DFT results

compound	symmetry	case	functional	remark	calculated energy band gap [eV]	measured
In<sub>6</sub>AlAs<sub>7</sub>	R3m	-	HSE06	-	0.61	-
BaOsGeO<sub>6</sub>	P312	-	TM	doubtful: the gap is so narrow that the bands may be crossed or inverted	0.11	-
B20 RuGe	-	+1.5% uniaxial deformation along [001]	r²SCAN	doubtful: the gap is so narrow that the bands may be crossed or inverted	0.11	unstrained RuGe (B20 cubic, P213): band gap 0.15 eV (ceramic, electrical resistivity)
Ce2S2Te	P-3m1	-	WC	-	0.00	-
FeCoAl2	P4/mmm	-	PBEsol	-	0.00	-
Sb7AlN4P4	P3m1	-	LDA	doubtful: the gap is so narrow that the bands may be crossed or inverted	0.05	-
Ag2CdGeTe3S	P1	P1 order with 67% unlike pairs	GW (G0W0 from HSE06)	-	1.07	-
CS<sub>2</sub>	Cmce	-	r2SCAN+D4	-	3.28	-
BaSrTl4O4	P2/m	-	revM06	-	3.46	-
Al4SiC4	P63mc	-3% biaxial strain in the (0001) plane	PBEsol	-	0.89	unstrained Al4SiC4 (hexagonal wurtzite-type Al4SiC4, P63mc): band gap 2.5 eV (phase modulated spectroscopic ellipsometry)
LuTeF	Cmcm	-	HSE06+D3(BJ)	-	2.19	-
Ge<sub>7</sub>SiC<sub>8</sub>	R3m	at 1.5 GPa	rev-vdW-DF2	-	0.00	-